Simulation summary

Tl2ZnF4 in I4/mmm by r2SCAN -> V/N 16.7 Å³ per atom
BiFe2AlO6 in P4/mmm by r2SCAN+SOC -> computed band gap 0.00 eV
BaMnP in P4/nmm by MS2 -> total magnetic moment per atom 0.55 μB per atom
BaCoRh4P2 in Immm by PBEsol -> formation energy from the elements -0.64 eV atom⁻¹
Mn2CoGe in P4/mmm, +3% isotropic strain within the (001) plane by PBEsol -> density of states N(E) averaged over approximately EF ± 0.2 eV 0.869 states/eV per atom, mean Fermi speed 2.137 10⁵ m/s, spin polarisation of the electronic states near the Fermi level -22.95 %, highest spin magnetic moment among all atomic sites 2.258 μB, local orbital moment on the most magnetic species 0.021 μB, strain-induced change in total energy 16.89 meV atom⁻¹
Ba2CoLiN in P4/mmm, at the lattice parameters of Ba2CoAgN by r2SCAN -> avg. NN distance rNN 2.544 Å, Li-site bond length averaged over the 10 nearest neighbours 3.420 Å
SrY2Cl8 in P4/mmm by HSE06 -> computed lowest direct bandgap 4.623 eV, mh* (harmonic average over directions) 1.083 m₀
NaLi2Rh3S6 in R-3 by HSE06 -> computed band gap 2.11 eV
InAl5As4P2 in P3m1 by PET-OMAD-S (machine-learned potential) -> V/N 22.9 Å³ per atom
CdZn4S2Se3 in R3m by HSE06 -> formation energy from the elements -0.85 eV atom⁻¹
TaPd5Zn4 in P4/mmm by LDA -> density of states N(E) averaged over approximately EF ± 0.2 eV 0.334 states/eV per atom
Li2MoF6 in P312 by MS-B86bl -> V/N 12.2 Å³ per atom; vs measured: Li2MoF6 (P42/mnm): volume = 11.21 Å³/atom (diffraction)
Hg2SeTe in P3m1 by r2SCAN -> formation energy from the elements -0.20 eV atom⁻¹
CsCd4Bi3 in P4/mmm by PET-OMat-S (machine-learned potential) -> frequency of the lowest Γ-point optical mode (negative values denote imaginary frequencies) -30.29 cm^-1
Rh5Ni2 in I4/mmm, 6 GPa by PBEsol -> V/N 12.4 Å³ per atom
CoAgAl5 in R3m by PBEsol+DMFT -> computed band gap 0.00 eV
cubic Hf3N4 in I-43d, -1.5% biaxial strain in the (110) plane by HSE06 -> V/N 10.5 Å³ per atom; vs measured: unstrained Hf3N4 (I-43d): volume = 10.75 Å³/atom (diffraction)
ZrW2MoSe3S5 in Pm by GFN1-xTB (tight binding) (remark: doubtful: it relaxed to a cell whose proportions differ from the given one's by over 8%) -> density of states N(E) averaged over approximately EF ± 0.4 eV 0.287 states/eV per atom
L12 TiPd3, -1% isotropic strain within the (111) plane by MEAM (force field) -> V/N 14.8 Å³ per atom; vs measured: unstrained TiPd3 (Pm-3m): volume = 13.94 Å³/atom (diffraction)
FeAlSi2 in Cmcm by HSE06 (remark: doubtful: it includes the strain energy of another functional's geometry) -> formation energy from the elements -0.01 eV atom⁻¹
Au4AgCuAl2 in R-3m, +4.5% shear strain between [11-20] and [1-100] by r2SCAN -> density of states N(E) averaged over approximately EF ± 0.2 eV 0.247 states/eV per atom, strain-induced change in total energy 4.329 meV atom⁻¹, shear stress component 1.894 GPa
BaLaMnO4 in I4mm by PET-OMat-S (machine-learned potential) -> elastic stiffness c44 62.45 GPa, Poisson's ratio from the Hill-averaged bulk and shear moduli 0.269, polycrystalline longitudinal elastic wave velocity vl 5.163 km/s, aggregate shear-wave velocity VS 2.902 km/s, Debye temperature (elastic) 390.1 K
hcp Al, under uniaxial strain of -0.8% in the [0001] direction by OFR2 (remark: doubtful: the k-mesh, or the interpolation on it, may be too coarse) -> V/N 15.8 Å³ per atom; vs measured: unstrained Al (Fm-3m): volume = 16.41 Å³/atom (diffraction)
3R-TaS2, +1% isotropic strain within the (0001) plane by HSE06+D3(BJ) -> density of states N(E) averaged over approximately EF ± 0.2 eV 0.533 states/eV per atom